Simulation summary

HSE03+SOC predicts that ZrPt₃Ge₂Si₂ in Pm, #6 (at the lattice parameters of ZrNi₃Ge₂Si₂) has a density of states N(E) averaged over approximately E_F ± 0.2 eV of 0.320 states/eV per atom.
r2SCAN gives cubic vanadium nitride a density of states N(E) averaged over approximately E_F ± 0.2 eV of 0.838 states/eV per atom and a ⟨v_F⟩ of 4.347 10⁵ m/s.
MS-B86bl gives η-Cu2In in P63/mmc a density of states N(E) averaged over approximately E_F ± 0.2 eV of 0.169 states/eV per atom.
LDA gives SnZn₄Te₅ in R3̄m, #166 a density of states N(E) averaged over approximately E_F ± 0.2 eV of 0.195 states/eV per atom.
HSE06 gives Fe₄C₂AsSe in P6̄m2, #187 (remark: doubtful: it relaxed to a cell whose proportions differ from the given one's by over 8%) a density of states N(E) averaged over approximately E_F ± 0.2 eV of 0.334 states/eV per atom, a spin polarization P close to the Fermi level of 24.61 % and a largest single-site spin moment (m_max) of 3.168 μB.
TASK gives VC (vanadium carbide) in P6̄m2, #187 a density of states N(E) averaged over approximately E_F ± 0.2 eV of 0.270 states/eV per atom, a ⟨v_F⟩ of 4.365 10⁵ m/s, a spin polarization P close to the Fermi level of 19.43 % and a largest single-site spin moment (m_max) of 0.917 μB.
r2SCAN gives PdNi₂ in C2/m, #12 (at the lattice parameters of CoNi₂) a density of states N(E) averaged over approximately E_F ± 0.2 eV of 1.103 states/eV per atom, a spin polarization P close to the Fermi level of -79.36 % and a largest single-site spin moment (m_max) of 0.768 μB.
r²SCAN+rVV10 predicts that WSTe in Aem2 (on the lattice of HfSTe) has a density of states N(E) averaged over approximately E_F ± 0.2 eV of 0.424 states/eV per atom.
optB88-vdW predicts that Ba₂AlP₂ in Cmc2₁, #36 (at the lattice parameters of Ba₂InP₂) (remark: doubtful) has a density of states N(E) averaged over approximately E_F ± 0.2 eV of 0.323 states/eV per atom.
r2SCAN predicts that ScHfAs in P4/nmm (on the lattice of ScHfSb) has a density of states N(E) averaged over approximately E_F ± 0.2 eV of 0.795 states/eV per atom, an isotropic shear modulus μ (Hill approximation) of 38.92 GPa, a Young's modulus (Voigt–Reuss–Hill average) of 95.01 GPa, a C11 of 91.96 GPa, a C12 of 42.00 GPa and a C13 of 31.59 GPa.
As measured, CoBiO3 (tetragonal perovskite, P4mm) has an ordered moment of 3.24 μB (for Co, 5 K, neutron powder diffraction). LDA gives CoBiO₃ in Pm3̄m, #221 a density of states N(E) averaged over approximately E_F ± 0.2 eV of 0.765 states/eV per atom, a spin polarization P close to the Fermi level of -79.08 % and a largest single-site spin moment (m_max) of 1.399 μB.
r2SCAN predicts that Ru₃Ge in P6₃/mmc, #194 has a density of states N(E) averaged over approximately E_F ± 0.2 eV of 1.438 states/eV per atom.
PBEsol predicts that Ba4Sn in I4/m has a density of states N(E) averaged over approximately E_F ± 0.2 eV of 0.969 states/eV per atom, an isotropic shear modulus μ (Hill approximation) of 7.96 GPa, a Young's modulus (Voigt–Reuss–Hill average) of 19.46 GPa, a C11 of 14.98 GPa, a C12 of 5.86 GPa and a C13 of 10.13 GPa.
PBEsol gives Li₂AuSb in F4̄3m, #216 a density of states N(E) averaged over approximately E_F ± 0.2 eV of 0.084 states/eV per atom.
LDA predicts that Y4SeTe5 in C2/m (+2.4% biaxial strain in the (010) plane) has a density of states N(E) averaged over approximately E_F ± 0.2 eV of 0.152 states/eV per atom.
HSE06 gives Au₄In in I4/m, #87 a density of states N(E) averaged over approximately E_F ± 0.2 eV of 0.255 states/eV per atom.
LDA predicts that CoAg₆ in R3̄m, #166 has a density of states N(E) averaged over approximately E_F ± 0.2 eV of 0.581 states/eV per atom, a spin polarization P close to the Fermi level of -52.28 % and a largest single-site spin moment (m_max) of 1.706 μB.
r2SCAN gives VW₂Si₆ in Immm, #71 a density of states N(E) averaged over approximately E_F ± 0.2 eV of 0.286 states/eV per atom.
r2SCAN gives V5Se2 in I4/mmm a density of states N(E) averaged over approximately E_F ± 0.2 eV of 0.869 states/eV per atom.
LDA gives SrAg6As2 in P4/mmm (at 3 GPa) a density of states N(E) averaged over approximately E_F ± 0.2 eV of 0.340 states/eV per atom.
PBEsol+SOC gives Hf₂MnCo₃ in R3̄m, #166 (-1.5% equibiaxial strain in (0001)) a density of states N(E) averaged over approximately E_F ± 0.2 eV of 1.157 states/eV per atom, a largest single-site spin moment (m_max) of 1.701 μB and a highest atom-resolved orbital moment m_L in absolute value of 0.015 μB.
mBEEF predicts that TaPt₂Cu in P4/mmm, #123 has a density of states N(E) averaged over approximately E_F ± 0.2 eV of 0.513 states/eV per atom and a ⟨v_F⟩ of 5.633 10⁵ m/s.
HSE06 gives CoS in I4/m a density of states N(E) averaged over approximately E_F ± 0.2 eV of 0.702 states/eV per atom.
In the lab, unstrained MnAlGe (P4/nmm) shows an ordered moment of 1.4 μB (powder, for Mn, neutron diffraction). r2SCAN predicts that Cu2Sb-type manganese aluminum germanide in P4/nmm, #129 (+1% axial strain along [100] at fixed cross-section) has a density of states N(E) averaged over approximately E_F ± 0.2 eV of 0.341 states/eV per atom, a spin polarization P close to the Fermi level of 44.30 % and a largest single-site spin moment (m_max) of 2.622 μB.
mBEEF gives alpha-Sr₂VO₄ a density of states N(E) averaged over approximately E_F ± 0.2 eV of 0.281 states/eV per atom, a spin polarization P close to the Fermi level of 99.62 % and a largest single-site spin moment (m_max) of 1.053 μB.
GAM gives CsCl-type PdIn (+3.6% equibiaxial strain in (110)) a density of states N(E) averaged over approximately E_F ± 0.2 eV of 0.366 states/eV per atom, an E(ε) − E(0) of 26.82 meV/atom and a mean in-plane stress σ_∥ (positive = tensile) of 6.081 GPa.
WC predicts that HfRhIn₅ in P4/mmm, #123 has a density of states N(E) averaged over approximately E_F ± 0.2 eV of 0.417 states/eV per atom.
HSE06 gives Ti2VMo2 in R-3m (at 6 GPa) a density of states N(E) averaged over approximately E_F ± 0.2 eV of 0.943 states/eV per atom.
r²SCAN-L predicts that PdPbI₆ in R3̄m, #166 (-0.75% equibiaxial strain in (0001)) (remark: doubtful: the average over energy may be far from the value at the Fermi level itself, and can even change the other way) has a density of states N(E) averaged over approximately E_F ± 0.2 eV of 0.485 states/eV per atom.
BEEF-vdW predicts that Hf3PdCoPtAl3 in P-6 has a density of states N(E) averaged over approximately E_F ± 0.2 eV of 0.470 states/eV per atom.
LDA predicts that CrPdP in P6̄2m, #189 (↑↑↓ spin order) has a density of states N(E) averaged over approximately E_F ± 0.2 eV of 0.896 states/eV per atom, a spin polarization P close to the Fermi level of -10.33 %, a largest single-site spin moment (m_max) of 2.501 μB and a ΔE relative to the FM-initialised state of 90.25 meV per Cr atom.
r2SCAN gives Hf₆NiGa₂ in P6̄2m, #189 (uniaxial strain ε = -1% along [0001]) a density of states N(E) averaged over approximately E_F ± 0.2 eV of 0.911 states/eV per atom and a uniaxial stress (+ tensile, − compressive) of -1.788 GPa.